Formula & Space group & System & Functional & Remark & Volume per atom [A^3/atom] & observed \\
\hline
tellurium dibromide & P4$_2$/mnm & at a pressure of 2 GPa & r2SCAN+D3(BJ) & - & 36 & - \\
In$_5$P$_4$As & I$\bar{4}$ & at a pressure of 4 GPa & PET-OMAD-S+D3(BJ) (machine-learned potential) & - & 24 & - \\
hexagonal Mo₂SSeTe₂ & P6̄m2 & P6̄m2 atomic arrangement with 14% mixed pairs & r2SCAN+rVV10 & - & 22 & - \\
CoW$_2$Ge$_3$Si$_3$ & I4mm & - & PET-OMat-S (machine-learned potential) & - & 14 & - \\
Cs$_2$PtC$_2$ & P$\bar{3}$m1 & uniaxial [0001] strain of +1.5% & GGA-PBEsol & - & 28 & unstrained Cs2PtC2 (P-3m1): volume 28.71 Å³/atom (diffraction) \\
Tb2EuNi2 & C2/m & - & PBE+U & - & 24 & - \\
L21 TaFe$_2$Al & - & - & GGA-PBE & - & 13 & - \\
TiMo$_3$S$_8$ & P$\bar{6}$m2 & -3% (0001) biaxial strain & GFN1-xTB (tight binding) & doubtful: it relaxed to a cell whose proportions differ from the given one's by over 8% & 17 & - \\
Sn$_2$Si$_4$C$_5$Ge & Pm & uniaxial [100] strain of -1.2% & r²SCAN & - & 13 & - \\
L10 NiFe & - & - & r²SCAN & - & 11 & volume 11.49 Å³/atom (diffraction) \\
magnesium tin nitride & R3m & - & r²SCAN & - & 14 & - \\
ZrSiO4 & Imm2 & - & SevenNet-0+D3(BJ) (machine-learned potential) & - & 24 & ZrSiO4 (I41/amd): volume 10.97 Å³/atom (diffraction) \\